First-principles data

compound, space group, system, theory, result, expt.
zinc-blende ZnTe, -, +3.6% biaxial strain in the (001) plane, WC, hole conductivity effective mass (directional harmonic mean) 0.133 m_e, unstrained ZnTe (F-43m): hole mass = 0.6 m_e (300 K)
2H-tungsten diselenide, "P63/mmc, hexagonal", +1.5% shear strain between [1-100] and [0001], PBE+D3(BJ), hole conductivity effective mass (directional harmonic mean) 0.830 m_e; strain energy Es 0.323 meV per atom; shearing stress (τ) 0.350 GPa, "WSe2 (1H monolayer, P63/mmc): hole mass = 0.4 m_e (monolayer, doped, scanning SET compressibility)"